Simulation summary

Formula & Symmetry & System & Method & Remark & Result & measured \\
\hline
zinc-blende SiC & - & C-site P ($\mathrm{P_{C}}$), 1 in 16 & PBE0 & - & calculated largest E$_g$ near the Fermi energy 1.385 eV; calculated energy gap between occupied and unoccupied states 0.000 eV & undoped SiC (3C, F-43m): band gap = 2.42 eV (indirect, cryogenic temperature) \\
γ-CuTi & - & neutral Cu monovacancy ($\mathrm{V_{Cu}}$), 32-atom cell, Ti-rich & DFT-LDA & doubtful: it includes the strain energy of another functional's geometry & formation enthalpy 1.42 eV & - \\
SnSi5N8 & Pm & - & HSEsol & - & calculated largest E$_g$ near the Fermi energy 4.481 eV; calculated energy gap between occupied and unoccupied states 4.481 eV & - \\
Zr$_3$HfS$_8$ & P-3m1 & sheet, 2 layers & DFT-LDA & - & calculated min. direct gap 0.889 eV & - \\
Bi3SbSe3Te3 & Cm & - & PBE+D3 & - & electron effective mass m* 0.13 m₀ & - \\
CaF2-type NiSi$_2$ & - & (111) slab, 18.7 Å film & DFT (PBEsol) & - & electron work function 4.57 eV & NiSi2 (Fm-3m): work function = 5.03 eV \\
Fe$_6$NbGe$_6$ & P6/mmm & (10-11) slab, 11.5 Å film & DFT (PBE) & - & mean nearest-neighbor separation 2.484 angstrom; separation of the film's two opposite outermost atomic planes 10.26 angstrom; smallest interatomic separation 2.375 angstrom & - \\
Al$_{10}$MoTi & P312 & - & DFT-LDA & doubtful & electronic density of states near the Fermi level (within about 0.4 eV) 0.482 states/eV per atom & - \\
BTaO4 & I41/amd & - & DFT (PBEsol) & - & cell parameter a 6.221 angstrom; lattice parameter c 5.491 angstrom & a = 6.213, c = 5.486 Å (zircon type) \\
Ba$_2$Si$_3$Ge & Imm2 & (010) slab, 4.7 Å film & DFT (PBE) & - & electron work function 2.25 eV & - \\
NiZrGe$_2$ & Pmn2$_1$ & - & rSCAN & - & electronic density of states near the Fermi level (within about 0.2 eV) 0.413 states/eV per atom & - \\
BiSb$_5$Te$_6$ & P3m1 & Te-site S ($\mathrm{S_{Te}}$) (site 1 of 6), 1 in 18 & HSE06@PBE & doubtful: the step to a band edge, which was taken from another method's bands, may not hold here & calculated energy gap between occupied and unoccupied states 0.121 eV & - \\
wurtzite ZnSe & - & - & PET-OMAD-S+D3(BJ) (machine-learned potential) & - & ΔH$_f$ -0.60 eV/atom & ZnSe (F-43m): formation enthalpy = -163 kJ/mol (298 K) \\
AgScGe & P-62m & (10-10) slab, 15.7 Å film & DFT (r2SCAN) & doubtful: it includes the strain energy of another functional's geometry & surface formation energy 1.51 J/m^2 & - \\
GaAl5N3P3 & Cm & C substituting for N (site 3 of 3), 1 in 9 & DFT (PBEsol) & - & calculated largest E$_g$ near the Fermi energy 0.203 eV; calculated energy gap between occupied and unoccupied states 0.000 eV & - \\
B$_4$N$_2$AsP & R3m & (11-20) slab, 7.4 Å film & BLYP & doubtful: so small a gap may close between the k-points & calculated VBM–CBM gap 0.04 eV & - \\
β-Si$_3$N$_4$ & - & (0001) slab, 5.9 Å film & DFT (PBEsol) & - & VBM depth below vacuum 6.19 eV & - \\
TiGePTe$_2$ & R3m & sheet, 2 layers & PBE+D3(BJ) & - & cleavage energy 0.59 J/m^2 & - \\
SnGe3O4 & I4mm & - & DFT-LDA & doubtful: it includes the strain energy of another functional's geometry & enthalpy of mixing ΔH$_{mix}$ from the P4/nmm end members SnO and GeO 5.289 meV/atom & - \\
AlGaN$_2$ & Pmn2$_1$ & - & DFT (PBE) & - & orientationally averaged electronic relative permittivity ε$_r$,∞ 5.163; directionally averaged long-wavelength refractive index 2.272 & Al0.5Ga0.5N (alloy, P63mc): electronic permittivity = 4.4 (film, in the basal plane, infrared ellipsometry) \\
AlGa$_5$P$_3$As$_3$ & Pm & neutral interstitial As ($\mathrm{As_{i}}$), 24-atom cell & DFT (r2SCAN) & - & calculated largest E$_g$ near the Fermi energy 0.647 eV; calculated energy gap between occupied and unoccupied states 0.000 eV & - \\
ZrTiNbN3 & Imm2 & (010) surface, 6.6 Å film & DFT (PBEsol) & - & electron work function 2.71 eV & - \\
MoW$_2$NbSi$_8$ & Cmmm & - & DFT (PBEsol) & - & volume 13.6 Å^3/atom & - \\
WNbSe$_3$Te & P3m1 & neutral Se monovacancy ($\mathrm{V_{Se}}$) (site 2 of 3), 24-atom cell & DFT (r2SCAN) & doubtful & electronic density of states near the Fermi level (within about 0.4 eV) 0.244 states/eV per atom & - \\